Calculated properties

Compound  Space group  System  Method  Calculated band gap [eV]  lab value
sodium metatantalate  P4/mbm, #127  external pressure of 8 GPa  WC  2.5  NaTaO3 (orthorhombic, Pnma) at ambient pressure: band gap 4.1 eV (direct)
CdCuSi  Fmmm, #69  -  DFT-PBE  0.0  -
gamma-trigermanium tetranitride  -  [110] axis strained uniaxially by +1%  DFT (LDA)  1.8  -
CdCl2-type NiCl2  R-3m  -1.5% biaxial strain in the (0001) plane  DFT-r2SCAN  2.1  unstrained NiCl2 (R-3m): band gap 4.7 eV (single crystal, 100 K, photoconductivity)